Computed values

crystal; symmetry; case; expt.; theory; remark; static dielectric constant
cubic pyrochlore Ca2Ta2O7; -; -; Ca2Ta2O7 (monoclinic weberite polytype): static permittivity 22.6 (ceramic, microwave frequency, corrected for porosity); r2SCAN+D3(BJ)-ATM; -; 55
Mg2CdSe3; Cc; -; -; DFT (r2SCAN); -; 8
LuPO4; P4/nbm; -; -; DFT (r2SCAN); -; 11
Ba2GaO3Cl; P4/nmm; -; -; DFT (r2SCAN); -; 17
Sc2SnGeO7; Cm; -; -; DFT (r2SCAN); -; 12
NaAlAsH; P63mc; under uniaxial strain of -1% in the [11-20] direction; -; DFT (PBEsol); -; 11
Mg2Zn3STe4; R3m; (11-20) in-plane biaxial strain of +1%; -; DFT (r2SCAN); -; 9
Sr3Sc2O6; I4/mmm; (001) in-plane biaxial strain of +1.2%; -; DFT (PBEsol); -; 41
LaAgF4; P4/mmm; -; -; r2SCAN+D3(BJ)-ATM; -; 9
SrO3; Aea2; at a pressure of 5 GPa; -; DFT (PBEsol); -; 9
K2PdClBr3; Amm2; -; -; DFT (PBEsol); doubtful; 6
AlNbO4; P2/c; -; AlNbO4 (C2/m): static permittivity 12 (ceramic, at microwave frequency); DFT (PBEsol); -; 23
BeAl2Te3Se; P1; -; -; DFT (PBEsol); -; 10
La2Al2Se3S; Pm; -; -; DFT (r2SCAN); -; 36
BaSiO3; P212121; -; static permittivity 11.1 (polycrystal, 92.4% dense, Hakki-Coleman resonator); DFT (PBEsol); -; 13
NaCu2PSe3S; Cm; -; -; DFT (PBEsol); doubtful; 12
Hg2SiS4; I-4; -; -; DFT (PBEsol); -; 15
RbCdYBr3Cl3; P1; -; -; DFT (PBEsol); -; 7
LN-type ZnTiO3; -; uniaxial [0001] strain of -4.5%, laterally clamped; unstrained ZnTiO3 (ilmenite, R-3): static permittivity 19 (ceramic, microwave, 10 GHz); r2SCAN+D3(BJ)-ATM; -; 35
NaSbO2; C2/c; -; -; DFT (PBEsol); doubtful: it relaxed to a cell whose proportions differ from the given one's by over 8%; 15
ZnHfN2; R-3m; -; -; DFT (PBEsol); doubtful: two programs disagree under PBEsol; 28
K2AcLaSe4; P2/m; -; -; DFT (r2SCAN); -; 12
Ba2CdB2O6; C2/m; under uniaxial strain of +3% in the [010] direction; -; DFT (PBEsol); -; 14
AuRhS2; R-3m; -; -; DFT (PBEsol); doubtful; 15